Compound, Symmetry, Case, Functional, Remark, Result, observed
Ag2GaInSr12, Cmmm, -, MACE-MPA-0 (machine-learned potential), -, bulk modulus 18 GPa, -
thoreaulite (O6SnTa2), -, -, MACE-MPA-0 (machine-learned potential), -, cell volume per atom 13.4 A^3/atom, O6SnTa2 (Cc): volume 12.85 Å³/atom (diffraction)
Se10Sn2TiZr2, P3m1, -, r²SCAN+rVV10, -, computed direct band gap 0.501 eV, -
As4Ca2Ir3, P4mm, -0.75% uniaxial strain along [001], TM, -, cell volume per atom 18.5 A^3/atom, -
CoSiTa, Pnma, -, DFT (LDA), doubtful: it includes the strain energy of another functional's geometry, formation energy -0.82 eV per atom, -
S3SnSr2, Immm, -, DFT-PBEsol, -, cell volume per atom 25.9 A^3/atom, -
Ge4Ni4Pt3, P3m1, -, AM05, doubtful: it includes the strain energy of another functional's geometry, formation energy -0.25 eV per atom, -
Al4Cu2Ti3, C2/m, -, PET-OMAD-S (machine-learned potential), without LO-TO splitting, highest optical phonon frequency at Γ 414 1/cm, -
K2NaO9Ta3, P-3m1, -2.4% biaxial strain in the (0001) plane, DFT-PBEsol, -, computed bandgap 2.16 eV, -
HfZrSTeSe2, Pm, -, r²SCAN+D3(BJ), -, formation energy -1.50 eV per atom, -
CSi4Sn3, Cm, -, mBJ, -, computed bandgap 0.00 eV, -
BMg3N3, P4/mmm, +0.75% biaxial strain in the (100) plane, evGW@r²SCAN, -, computed direct band gap 2.302 eV, -
AsCoLa, I41md, on the lattice of LaPtAs, DFT-r2SCAN, -, transverse wave speed c_T in a polycrystalline solid 2.642 km/s; elastic Debye temperature θ_D 306.9 K, -
As4BaCaMg4, Cmmm, -, DFT-r2SCAN, -, computed direct band gap 1.177 eV, -
Ge4InNi3Y2, P-4m2, -, DFT-r2SCAN, doubtful, mean density of states in a window of roughly ±0.2 eV centred on E_F 0.315 states/eV per atom, -
C2N4Si, Pn-3m, +2.4% biaxial strain in the (111) plane, SevenNet-0 (machine-learned potential), -, strain energy -8.521 meV/atom; mean in-plane stress (negative in compression) -0.665 GPa, -
Pt3SSe3Te2, Cm, -1% biaxial strain in the (001) plane, rev-vdW-DF2, -, computed bandgap 0.00 eV, -
B3N4Sc, Amm2, -, GFN1-xTB (tight binding), doubtful, electron effective mass 9.27 m₀, -
CdI3Na, R-3, -2% biaxial strain in the (0001) plane, DFT-PBEsol, -, cell volume per atom 35.0 A^3/atom, -
Fe6SnSi, R-3m, -, SevenNet-l3i5 (machine-learned potential), -, softest optical mode frequency at q = 0 (negative if unstable) 97.55 1/cm, -
cubic O3SrTi, Pm-3m, +4.5% shear strain between [001] and [110], DFT-HSE06, -, electron effective mass 0.57 m₀, "O3SrTi (Pm-3m): electron mass 1.5 mₑ (a cyclotron mass, at a low temperature, by quantum oscillations, on electron-doped single crystals)"
AgMn2SnTe4, I-42m, on the lattice of Mn2AgSnSe4, DFT-r2SCAN, doubtful, mean density of states in a window of roughly ±0.2 eV centred on E_F 0.397 states/eV per atom, -
Ge2NiPdPt2, P3m1, -, LAK, -, mean density of states in a window of roughly ±0.2 eV centred on E_F 0.354 states/eV per atom, -
Ca4SeSr2Te5, C2/m, -, DFT-r2SCAN, -, computed direct band gap 2.634 eV, -
Bi2GeTe4, R-3m, R-3m order with 20% unlike pairs, GFN1-xTB (tight binding), -, total energy with respect to the R-3m configuration with 40% unlike-atom pairs -13.14 meV/atom, -
C6H4N2O, P21/c, at 1 GPa, r²SCAN+D3(BJ), doubtful, reciprocal of the direction-averaged inverse hole effective mass 3.892 m₀, -
CoCrRhSe4, Cm, on the lattice of CoTiRhSe4, DFT-r2SCAN, -, mean NN distance 2.477 Å; average of the 9 shortest interatomic distances from the Cr site 2.761 Å, -
orthorhombic tridymite (O2Si), C2221, +2% uniaxial strain along [100], DFT-PBEsol, -, strain energy 0.509 meV/atom; uniaxial stress σ (positive in tension) 1.021 GPa, -
C6H2F4O2, P21/c, +1% biaxial strain in the (010) plane, DFT (LDA), -, electron effective mass 0.73 m₀, -
AsBi3S2Te4, R3m, -, r²SCAN+D3(BJ), -, formation energy -0.20 eV per atom, -
ordered Si2.5Ge1.5C, R3m, -, DFT-r2SCAN, -, unit-cell edge length a 3.579 Å; length of lattice vector c 44.80 Å; density 3.833 g/cm³; mean NN distance 2.103 Å, -
Cl3CuNa2, I4/mmm, -, DFT-PBEsol, -, second-order elastic constant C33 75.51 GPa; second-order elastic constant C44 13.76 GPa; Poisson's ratio ν_H in the Hill approximation 0.299; longitudinal sound speed in the polycrystalline material 4.152 km/s; transverse wave speed c_T in a polycrystalline solid 2.223 km/s; elastic Debye temperature θ_D 274.2 K, -